Calculated properties

trigonal VInTlO₄ in P-3m1 / PBE+U / volume 17 Å³ per atom
monoclinic Al₆NbTa in C2/m / MACE-MPA-0 (machine-learned potential) / volume 15 Å³ per atom
tetragonal In₂ZnTe₄ in I-4, under biaxial strain of -0.5% in the (001) plane / DFT (LDA) / volume 32 Å³ per atom
Sr2Pd2Mg in C2/c / DFT-PBEsol / volume 25 Å³ per atom
tetragonal CuO in P4₂/mnm / PET-OMAD-S (machine-learned potential) / volume 12 Å³ per atom [measured: CuO (C2/c): volume = 10.13 Å³/atom (diffraction)]
Ta3NbO10 in Amm2, at 1.5 GPa / DFT-PBEsol / volume 17 Å³ per atom
trigonal Al₂CaGe₂ in P-3m1, +1.6% uniaxial strain parallel to [0001] / DFT (LDA) / volume 21 Å³ per atom [measured: unstrained Al2CaGe2 (P-3m1): volume = 21.68 Å³/atom (293 K, diffraction)]
rhombohedral Nb₄TaN₅ in R-3m, external pressure of 8 GPa / DFT-PBEsol / volume 10 Å³ per atom